compound & symmetry & system & expt. & method & remark & result \\
\hline
trigonal ScGe2SbS5 & P3m1 & free-standing 2D crystal, 2L & - & rVV10 & - & cleavage energy 0.50 J/m2 \\
monoclinic Hf2CN & C2/m & - & - & DFT (PBE) & - & density of states within about 0.4 eV of the Fermi level 0.255 states/eV per atom \\
orthorhombic Ga2Al2SbAs3 & Fmm2 & - & - & DFT (PBE) & - & hole mass (harmonic mean over directions) 0.112 m_e; shear modulus (Hill average) 36.74 GPa; Young's modulus (Hill average) 91.26 GPa; highest zone-centre vibration of the computed cell 346.3 cm⁻¹; energy of mixing from GaAlAs2 and GaAlSb2 in the P-4m2 structure 17.98 meV/atom \\
tetragonal LiPd2BiO4 & P4/nmm & - & volume 13.00 Å³/atom (diffraction) & DFT (PBE) & - & volume 13.5 Å³/atom \\
monoclinic GaAlO3 & - & (100) surface plane, thickness t = 5.8 Å & - & DFT (PBE) & doubtful: it includes the strain energy of another functional's geometry & surface energy 0.73 J/m2 \\
orthorhombic ZrTi2H3 & Ama2 & neutral titanium vacancy defect (Vac_{Ti}) (site 1 of 2), relative to the pure elements, supercell of 24 atoms & - & DFT-LDA & doubtful: it includes the strain energy of another functional's geometry & formation energy 2.82 eV \\
1T'-MoTe2 & - & free-standing 2D crystal, 1L & - & DFT-LDA & doubtful: it includes the strain energy of another functional's geometry & formation energy -0.18 eV/atom \\
tetragonal ordered Ge0.5Si0.5O2 & I41md & (110) surface plane, thickness t = 4.3 Å & - & DFT (PBEsol) & - & electron affinity 5.58 eV \\
hexagonal Al3Ge & P63/mmc & - & - & DFT-LDA & - & density of states within about 0.4 eV of the Fermi level 0.435 states/eV per atom \\
trigonal SnSi2Ge3 & P3m1 & (11-20) surface plane, H-terminated 8.1 Å slab & - & r2SCAN meta-GGA & - & calculated band gap 1.41 eV \\
tetragonal ordered Sn0.5Si0.5C & I-42d & - & - & DFT (PBE) & - & mean electron effective mass 0.29 m_e \\
orthorhombic Cd3SeTe2 & Imm2 & (010) surface plane, thickness t = 6.7 Å & - & HSE06@PBE & - & calculated smallest direct gap 2.187 eV \\
Sn2SeSTe2 & - & free-standing 2D crystal & - & r²SCAN+D3(BJ) & doubtful: it includes the strain energy of another functional's geometry & energy of mixing from SnSeTe and SnSTe as such sheets 2.019 meV/atom \\
orthorhombic Ca3Au & Pnma & - & - & DFT-LDA & - & density of states within about 0.4 eV of the Fermi level 0.859 states/eV per atom \\
orthorhombic WZrSi2 & Pmc21 & (010) surface plane, thickness t = 14.9 Å & - & DFT (PBEsol) & - & surface energy 2.18 J/m2 \\
carobbiite (KF) & - & - & optical gap 9.8 eV (lowest absorption peak) & DFT (PBE) & - & calculated smallest direct gap 6.335 eV \\
rhombohedral In2Ga3PAs4 & R3m & (11-20) surface plane, thickness t = 6.1 Å & - & HSE06+D3(BJ) & - & electron affinity 4.45 eV \\
trigonal CdZnSSe & P3m1 & (11-20) surface plane, thickness t = 6.1 Å & Cd0.5Zn0.5S0.5Se0.5 (wurtzite, P63mc): band gap 2.43 eV (film, 300 K, optical transmission) & PBE0@PBE & - & calculated band gap 3.81 eV \\
β-Si3N4 & P63/m & oxygen-on-nitrogen substitution (O_{N}) (site 2 of 2), 1/16 substitution & - & DFT (PBEsol) & doubtful & net spin moment of the cell 0.100 μB; largest spin moment on one atom 0.009 μB \\
trigonal TaSSe & P3m1 & iodine-on-selenium substitution (I_{Se}) (site 4 of 4), 1/12 substitution & - & PET-OMAD-S (machine-learned potential) & doubtful: it includes the strain energy of another functional's geometry & substitution energy 0.32 eV \\
tetragonal FeCoMnNi & P4mm & - & FeCoMnNi (fcc, Fm-3m): saturation moment per atom 0.19 μB (as-cast, not at 0 K) & DFT (PBEsol) & - & net magnetic moment 2.18 μB/atom \\
orthorhombic Mg6CuSb & Amm2 & neutral copper vacancy defect (Vac_{Cu}), cell size N_atoms = 32 & - & DFT-LDA & - & density of states within about 0.4 eV of the Fermi level 0.366 states/eV per atom \\
rhombohedral InTe & R3m & free-standing 2D crystal, 2L & InTe (P63/mmc): band gap 1.8 eV (film, 2 layers, scanning tunnelling spectroscopy) & PBE+D3(BJ) & - & calculated band gap 1.02 eV \\
tetragonal KAlTe2 & I4/mcm & (101) surface plane, thickness t = 5.3 Å & - & PBE+D3 & - & ionization energy 4.51 eV \\